Calculated properties

Calculations on tetragonal Ga2W5Nb in P-4m2, no. 115 with DFT (r2SCAN) yield a cell volume per atom of 15.6 Å3/atom.
With DFT-PBEsol, we obtain for monoclinic Ag2SiS3 in P2_1/c, no. 14 a cell volume per atom of 20.5 Å3/atom.
Calculations on tetragonal ZnLi3Co8Ge4 in I4/mmm, no. 139 with PET-OMat-S (machine-learned potential) yield a cell volume per atom of 11.6 Å3/atom.
With DFT-PBEsol, we obtain for orthorhombic Ni4Co4FeMn in Pmm2, no. 25 (remark: doubtful) a cell volume per atom of 10.4 Å3/atom.
Calculations on B1 PbTe with SCAN+rVV10 yield a cell volume per atom of 33.8 Å3/atom. As measured, it has a volume of 33.61 Å³/atom (298 K, diffraction).
Calculations on monoclinic TiSrO3 in P2_1/m, no. 11 with SevenNet-l3i5 (machine-learned potential) yield a cell volume per atom of 16.7 Å3/atom. In the lab, TiSrO3 (Pm-3m) shows a volume of 11.91 Å³/atom (diffraction).
With SevenNet-0 (machine-learned potential), we obtain for orthorhombic Cr3C2 in Cmcm, no. 63 a cell volume per atom of 9.0 Å3/atom. In the lab, Cr3C2 (Pnma) shows a volume of 8.98 Å³/atom (diffraction).
With Stillinger-Weber (force field), we obtain for Cd3Zn2Se3Te2 in Cm a cell volume per atom of 27.9 Å3/atom.
With DFT (r2SCAN), we obtain for Cs2RuO2Cl4 in I4/mmm a cell volume per atom of 29.3 Å3/atom.
With EAM (force field), we obtain for trigonal Ni3Pt2Co in P-3m1, no. 164 a cell volume per atom of 12.2 Å3/atom.
With PET-MAD-S 1.6 (machine-learned potential), we obtain for orthorhombic ordered In0.2Ga0.2Al0.6P in Imm2, no. 44 a cell volume per atom of 21.4 Å3/atom.
With r²SCAN+D3(BJ), we obtain for monoclinic ordered Hf0.4Zr0.4Ti0.2Se2 in Cm, no. 8 a cell volume per atom of 24.7 Å3/atom.